Computed values

When LuV₂Zn₄ [I4/mmm] is calculated with DFT-r2SCAN, the volume is 15.5 Å³ per atom.

When Mg₄SnO₅ [I4/mmm] is calculated with r2SCAN+rVV10, the volume is 10.9 Å³ per atom.

When Cu2SiO3 [Cmc21] is calculated with DFT-r2SCAN, the volume is 11.9 Å³ per atom.

When Na₃Mn₂P₃ [P2₁] is calculated with DFT-r2SCAN, the volume is 19.7 Å³ per atom.

We ran r2SCAN+U+rVV10 on Fe2Cr2O9 [P-1] and found that its volume is 12.6 Å³ per atom.

We ran DFT-r2SCAN on K2Pt4GaAl [I-4] and found that its volume is 21.6 Å³ per atom.

We ran rev-vdW-DF2 on AlSI [Pca2₁] and found that its volume is 30.6 Å³ per atom.

When Ge₂C [C222] is calculated with DFT-r2SCAN, the volume is 18.8 Å³ per atom.

We ran r2SCAN+U on LiNiOF [Pmmn] and found that its volume is 8.9 Å³ per atom.

When KLiO₂ [Cmme] is calculated with r2SCANh, the volume is 12.4 Å³ per atom.

We ran r2SCAN+rVV10 on PtCu2P2 [Pc] and found that its volume is 14.0 Å³ per atom.

When Hg₂Zn₃O₅ [Pc] is calculated with r2SCAN+rVV10, the volume is 13.2 Å³ per atom.

When Ni₅Fe₆TiO₁₆ [P2/m] is calculated with r2SCAN+U, the volume is 10.4 Å³ per atom.

We ran DFT-r2SCAN on AlGe₃MoN₅ [P1] and found that its volume is 12.3 Å³ per atom.

When MoMn₂B₄ [Immm] is calculated with DFT-r2SCAN, the volume is 8.5 Å³ per atom.

We ran DFT-r2SCAN on ZnGeC [P1] (no spin) and found that its volume is 16.8 Å³ per atom.

When Ti₂B₂N [R3̄m] is calculated with DFT-r2SCAN, the volume is 8.9 Å³ per atom.

When gadolinium orthosilicate [P2₁/c] is calculated with DFT-r2SCAN, the volume is 12.9 Å³ per atom.

We ran DFT-r2SCAN on Mn₃Au [P4/mmm] and found that its volume is 15.5 Å³ per atom.

We ran r2SCAN+rVV10 on RePdP₂ [C2/m] and found that its volume is 15.6 Å³ per atom.

We ran r2SCANh on Ba2Ag2PbBi2Te4 [P-3m1] and found that its volume is 36.7 Å³ per atom.

We ran DFT-r2SCAN on KOsBeH7 [C2] and found that its volume is 9.7 Å³ per atom.

We ran vdW-DF-cx on thorium nitride iodide [Pmmn] and found that its volume is 29.8 Å³ per atom.

We ran r2SCAN+rVV10 on HoGaBr₆ [P1̄] (no spin) and found that its volume is 33.4 Å³ per atom.

When CuFeInO4 [P2/m] is calculated with HSE06+D3, the volume is 11.4 Å³ per atom.

When FeCoPd₁₄Be₁₆ [Fm3̄m] is calculated with DFT-r2SCAN, the volume is 10.8 Å³ per atom.

When Zn4TiO5 [Pmn21] is calculated with r2SCAN+U, the volume is 11.9 Å³ per atom.

When Y₃ScSi₃ [Pnma] is calculated with DFT-r2SCAN, the volume is 22.3 Å³ per atom.

When Cu₄ZnO₃ [P1] is calculated with DFT-r2SCAN, the volume is 12.5 Å³ per atom.

In experiments on Ag2TeS3 (Cc), the volume is 22.90 Å³/atom (diffraction). We ran r2SCAN+rVV10 on Ag₂TeS₃ [Cc] and found that its volume is 22.6 Å³ per atom.

When LaNi2O3(NO2) [P21] is calculated with r2SCAN+U, the volume is 11.8 Å³ per atom.

We ran r2SCAN+rVV10 on Sc₂SnO₄ [Pca2₁] and found that its volume is 14.0 Å³ per atom.